Calculated properties

## wurtzite gallium arsenide in P6_3mc, hexagonal, (11-20) plane strained biaxially by -1.5%
DFT (PBEsol) results
E_strain: 5.129 meV/atom
mean biaxial stress (tension positive): -2.332 GPa

## ScPdNi4 intermetallic in F-43m, cubic, +1.5% axial strain in the [110] direction
SG4 results
density of states N(E) averaged over approximately EF ± 0.2 eV: 1.170 states/eV per atom
E_strain: 2.032 meV/atom
uniaxial normal stress (compression negative): 3.334 GPa

## SrCaLa2Cu in P4/mmm
SG4 results
volume: 37.2 A^3/atom

## AlSiCN in P3m1, trigonal, (0001) plane strained biaxially by -1.2%
WC results
calculated band-gap energy: 3.11 eV

## Ga6P2As3Sb in P-4m2, +3% biaxial strain in the (001) plane
GFN1-xTB (tight binding) results
volume: 24.9 A^3/atom

## zirconium tantalum titanium silicide ZrTa2TiSi2 in Cm, monoclinic
r2SCAN meta-GGA results
density of states N(E) averaged over approximately EF ± 0.2 eV: 0.553 states/eV per atom
ρ0λ averaged over transport directions: 13.88 10⁻¹⁶ Ω m²

## 4H-tin diselenide in P6_3mc, hexagonal
optB88-vdW results
volume: 26.7 A^3/atom
expt.: SnSe2 (P-3m1): volume 25.74 Å³/atom (diffraction)

## potassium silver tin selenide KAg3SnSe4 in P-43m, cubic
DFT (PBEsol) results
effective mass of electrons: 0.20 m0

## Ba2CrNbS6 in Fm-3m
HISS results
remark: not the ground state
calculated band-gap energy: 0.77 eV

## KBaBi in F-43m
AM05 results
remark: doubtful: it includes the strain energy of another functional's geometry
E_f: -0.66 eV per atom

## 1T-titanium ditelluride
r²SCAN+D3(BJ) results
frequency of the lowest Γ-point optical mode (negative values denote imaginary frequencies): 103.5 cm^-1

## Co3Al intermetallic in Fm-3m, cubic
HSE06 hybrid DFT results
volume: 11.9 A^3/atom

## MgSnTe2 in P3m1
WC results
directionally averaged hole effective mass (harmonic mean): 0.573 m0

## hafnium tungsten platinum sulfide HfWPtS6 in P3m1, trigonal
DFT-LDA results
remark: doubtful: it includes the strain energy of another functional's geometry
E_f: -0.92 eV per atom

## molybdenum zirconium niobium nitride MoZr3Nb2N6 in P-6m2, hexagonal
PET-MAD-S 1.6 (machine-learned potential) results
stiffness matrix element C44: 152.2 GPa
Voigt-Reuss-Hill Poisson ratio ν_VRH: 0.228
longitudinal sound velocity vl (polycrystalline): 7.661 km s⁻¹
S-wave velocity of the polycrystalline material: 4.546 km s⁻¹
Debye temperature ΘD from the average sound velocity: 671.0 K

## calcium aluminum titanium oxide CaAl2TiO6 in R3, rhombohedral
DFT (PBEsol) results
calculated smallest direct gap: 3.249 eV

## ordered CdS0.25Te0.75 in I-42m, tetragonal
r2SCAN meta-GGA results
volume: 32.5 A^3/atom

## MnCo2InGa2 intermetallic in I4/mmm, tetragonal
DFT (PBEsol) results
K0: 146 GPa

## Cs4SiCN4 in C2/m
r2SCAN meta-GGA results
calculated band-gap energy: 1.57 eV

## indium gallium aluminum arsenide In2GaAlAs4 in P3m1, trigonal
PET-OMAD-S (machine-learned potential) results
E_f: -0.26 eV per atom

## Pb4SSe2Te in P2/m, monoclinic, (001) plane strained biaxially by +1.6%
DFT (PBEsol) results
frequency of the lowest Γ-point optical mode (negative values denote imaginary frequencies): -37.33 cm^-1

## LiScIrSb in F-43m
MACE-MPA-0 (machine-learned potential) results
E_f: -0.77 eV per atom

## CaAg2La intermetallic in Fm-3m, cubic, in the unit cell of CaMg2La
HSE06 hybrid DFT results
density of states N(E) averaged over approximately EF ± 0.2 eV: 0.722 states/eV per atom
⟨vF⟩: 5.325 10⁵ m/s

## MgCdSTe in Pmm2, orthorhombic, (100) plane strained biaxially by -2.25%, remaining dimensions unchanged
HSE06 hybrid DFT results
calculated smallest direct gap: 1.886 eV